GaTeCl (Pnnm); HSE06; calculated bandgap 3.03 eV
Cs2AgNbS4 (Fddd), (001) surface; r2SCAN+rVV10; E_vac − E_VBM 4.72 eV
TlNbO4 (P2/c); AFQMC on the volume (with the RPA's size correction); AFQMC bulk modulus 151.5 GPa; equilibrium volume V0 from auxiliary-field QMC 12.59 Å^3/atom; relative change in cell volume on going from DFT to auxiliary-field QMC -1.9 %
AlRu2O6 (P4_2/mnm), double counting: following, bands: r2scan, kelvin: 600; r2SCAN+DMFT at 600 K, paramagnetic; paramagnetic DMFT band gap 0.0 eV; max. local √⟨m_z²⟩ (DMFT) 1.89 μ_B
Sr3Ni4In4 (I-43m); r2SCAN+DMFT at 600 K with a fixed double counting, paramagnetic; paramagnetic DMFT band gap 0.0 eV; mass renormalisation factor within DMFT 1.21; DMFT Sommerfeld coefficient Cel/T per formula unit 15.5 mJ/(mol K²); max. local √⟨m_z²⟩ (DMFT) 0.98 μ_B; max. long-lived local moment mz (DMFT, PM phase) 0.06 μ_B
In2GeTe (I-42d); a learned potential, Reuss's bound at 300 K, on a structure that the potential relaxed and DFT didn't; KR (300 K, MLIP) 45.1 GPa
TaFe (R-3m); r²SCAN; shear modulus 99 GPa; Young's modulus 253 GPa; vs lab value: Ta0.5Fe0.5 (alloy, R-3m): Young's modulus 271 GPa (nanoindentation)
LaRuSi2 (Cmcm), non-spin-polarized; r²SCAN; crystallographic density Dx 6.33 g cm⁻³; cohesive energy per atom 5.64 eV atom⁻¹; DOS at the Fermi level 0.683 per eV per atom